ordered In0.75Ga0.25As (space group P-4m2) | LC-ωPBE | calculated Eg (direct): 5.050 eV [lab value: In0.75Ga0.25As (alloy, F-43m): band gap = 0.57 eV (12 K, band-to-band photoluminescence peak)]
ScSeF (space group C2/m), on the lattice of InSeF | r2SCAN+D3(BJ) | mean nearest-neighbour distance: 2.240 angstrom
Na2CdSnCl6 (space group R3) | PBEsol | enthalpy of formation: -1.4 eV/atom
LaTaO4 (space group Cmc21) | LDA | calculated E_gap: 3.3 eV
LN-type zinc metatitanate, +1.5% biaxial strain in the (0001) plane | r²SCAN (remark: without LO-TO splitting) | maximum zone-center phonon frequency (no LO-TO splitting): 766 cm^-1
ordered W0.75Mo0.25 (space group P4/nmm) | r²SCAN (remark: doubtful) | near-Fermi-level density of states (DOS, window half-width ≈ 0.2 eV): 0.414 states/eV per atom
NbCoRuSi2 (space group I-4m2) | HSE12 | V/N: 14 A^3/atom
Ta2MnRu (space group Fm-3m) | PBEsol+DMFT | largest paramagnetic-state d-shell local moment at long times: 0.498 Bohr magnetons | largest instantaneous d-electron local moment: 1.883 Bohr magnetons | quasiparticle mass enhancement factor m*/mb: 1.285
Mg2CuAlSe4 (space group I-42m), +1.5% biaxial strain in the (100) plane | PET-OMAD-S (machine-learned potential) | V/N: 24 A^3/atom
SnHgS2 (space group P-3m1) | r²SCAN | direction-averaged hole mass mh (harmonic mean): 0.528 m_e
CdPbP2 (space group I-42d) | PET-OMat-S (machine-learned potential) | lowest optical phonon frequency at Γ (imaginary shown as negative): 44.32 cm^-1 | directionally averaged lattice thermal conductivity κL at 300 K: 12.86 W/(m K) | lattice thermal conductivity perpendicular to the c axis at 300 K: 12.59 W/(m K) | κph ∥ c at 300 K: 13.40 W/(m K) | orientation-averaged phonon thermal conductivity at 300 K for isotopically pure material: 13.12 W/(m K)
BaRu2S4O2 (space group C2) | MACE-MPA-0 (machine-learned potential) (remark: doubtful: it relaxed to a cell whose proportions differ from the given one's by over 8%) | V/N: 21 A^3/atom
BaSrPd2Si2Ge4 (space group Amm2) | PBEsol | longitudinal wave velocity of the polycrystalline aggregate: 4.663 km/s | polycrystalline transverse sound velocity: 2.538 km/s | elastic-constant Debye temperature TD: 310.8 K
Mo4Si2CN (space group P-3m1) | PET-OMat-S (machine-learned potential) | C44: 117.7 GPa | Voigt-Reuss-Hill Poisson ratio ν_VRH: 0.355 | longitudinal wave velocity of the polycrystalline aggregate: 6.409 km/s | polycrystalline transverse sound velocity: 3.042 km/s | elastic-constant Debye temperature TD: 438.1 K
FrLiHgS2 (space group I-4m2) | HSE06 | calculated Eg (direct): 2.033 eV
Y4N2S2Se (space group C2/m) | r2SCAN+SOC (remark: doubtful: it includes the strain energy of another functional's geometry) | enthalpy of formation: -2.2 eV/atom
AlCu (space group P6/mmm), +1.2% uniaxial strain along [1-100] | WC | calculated E_gap: 0.0 eV [lab value: unstrained AlCu (C2/m): band gap = 0 eV (metallic, no gap)]
MgZn2Se3 (space group P63mc) | BLYP+SOC (remark: doubtful: it includes the strain energy of another functional's geometry) | enthalpy of formation: -1.0 eV/atom
Ba2Mg2As2O (space group I4/mmm) | PBEsol | lowest optical phonon frequency at Γ (imaginary shown as negative): 69.30 cm^-1
Au3VSe4 (space group P-43m), -0.75% biaxial strain in the (110) plane | PBEsol | V/N: 26 A^3/atom
Li4HgN2 (space group R-3m) | vdW-DF2 | electron effective mass m*: 0.58 m_e
Ni4Ag (space group R-3m), on the lattice of Pd4Ag | WC | near-Fermi-level density of states (DOS, window half-width ≈ 0.2 eV): 1.831 states/eV per atom | spin polarisation near the Fermi level: -79.76 % | maximum spin magnetic moment on a single atom: 0.725 Bohr magnetons
CaCuSn (space group P4/nmm) | r²SCAN | V/N: 23 A^3/atom
SrMoF6 (space group C2/m), +1.5% biaxial strain in the (100) plane, other dimensions held | HSE06 | maximum spin magnetic moment on a single atom: 1.259 Bohr magnetons
Zn3Ag5Al4 (space group Cm) | SevenNet-l3i5 (machine-learned potential) | elastic-constant Debye temperature TD: 146.6 K
ordered K1.5Na0.5S (space group P-4m2) | SevenNet-0 (machine-learned potential) | enthalpy of formation: -1.1 eV/atom
Ba2LuPO6 (space group Fm-3m) | PBEsol | Voigt–Reuss–Hill shear modulus: 102.8 GPa | Young's modulus (Voigt–Reuss–Hill average): 256.8 GPa | C11: 296.7 GPa | C12: 107.0 GPa | C44: 108.6 GPa
BaSr2CdTe4 (space group Cmmm) | HSE06 | calculated Eg (direct): 1.777 eV
ScAg5 (space group P4/mmm) | SCAN (remark: doubtful: it includes the strain energy of another functional's geometry) | enthalpy of formation: -0.1 eV/atom
Sr2RhAg (space group P4/mmm) | PBEsol | enthalpy of formation: -0.1 eV/atom
ordered GaTe0.5S0.5 (space group R3m), at 1 GPa | MN12-SX | calculated E_gap: 1.3 eV
NaBiZr2O6 (space group R3) | SevenNet-0 (machine-learned potential) | V/N: 14 A^3/atom